crystal & symmetry & system & expt. & method & remark & result \\
\hline
ordered BaSe₀.₅S₁.₅ & No. 1 & - & - & HSE & doubtful: it includes the strain energy of another functional's geometry & mixing energy relative to BaS₂ and BaSe₂ in the C2/c structure 10.93 meV per atom \\
BiGaO₃ & No. 155 & - & - & HSE06@PBE & - & theoretical E_gap 2.5 eV \\
antifluorite Na₂O (111) & - & 19.2 Å thick & - & r²SCAN & - & theoretical E_gap 2.1 eV \\
malayaite (CaSnSiO₅) & - & - & volume 12.17 Å³/atom (diffraction) & SevenNet-0 (machine-learned potential) & - & atomic volume 13 Å³/atom \\
Li₁₅Si₄ & No. 220 & - & - & WC & doubtful & N(E) within ~0.4 eV of EF 0.244 states/eV per atom \\
β-Si₃N₄ & - & neutral vacant N site (site 2 of 2), in the nitrogen-rich limit, using a cell of 28 atoms & - & GGA-PBEsol & doubtful & energy of formation 5.6 eV \\
HfZr2W3N6 & P-6 & - & - & GGA-PBE & - & N(E) within ~0.4 eV of EF 0.130 states/eV per atom \\
InAlSe₃ (11-20) & No. 161 & 6.6 Å thick & - & PW91 & - & E_vac − E_CBM 4.9 eV \\
Y₄C₄I₃Br & - & 2D sheet & - & r²SCAN & doubtful: it includes the strain energy of another functional's geometry & ΔE_mix vs. isostructural 2D YCI and 2D YCBr 1.046 meV per atom \\
LiBi₂NbO₆ & No. 6 & - & - & SevenNet-0 (machine-learned potential) & - & heat of formation -1.8 eV/atom \\
InS & No. 194 & 2D sheet, 1 monolayer & bulk InS (orthorhombic, Pnnm): band gap 2.11 eV (single crystal, 10 K, optical absorption) & PBE0@PBE & - & theoretical E_gap 3.4 eV \\
AlIn3 & I4/mmm & - & - & PET-MAD-S 1.6 (machine-learned potential) & - & elastic stiffness coefficient c11 37.82 GPa; elastic stiffness coefficient c12 56.62 GPa; elastic stiffness coefficient c13 43.16 GPa; elastic stiffness coefficient c33 51.70 GPa; elastic stiffness coefficient c44 4.54 GPa \\
ordered Ga₀.₅Al₀.₅P (100) & No. 115 & 5.8 Å thick & - & GGA-PBE & - & E_vac − E_CBM 5.0 eV \\
HfWN₂ & No. 187 & Cr substitutional on W, site fraction 1/9 & - & GGA-PBEsol & - & N(E) within ~0.4 eV of EF 0.239 states/eV per atom; spin polarization near EF 20.34 %; cell spin magnetic moment 0.778 μ_B; max. atomic spin moment ms 0.632 μ_B \\
ordered Hf₀.₅Ti₀.₅N & No. 129 & C substitutional on N (next to 5 Hf and 1 Ti), x_C = 6.25% & - & GGA-PBE & - & N(E) within ~0.4 eV of EF 0.379 states/eV per atom \\
AlB₃N₄ & No. 215 & - & - & GGA-PBEsol & - & maximum zone-centre vibrational frequency of the computational cell 1019 cm-1; mixing energy relative to BN and AlN in the F-43m structure 299.8 meV per atom \\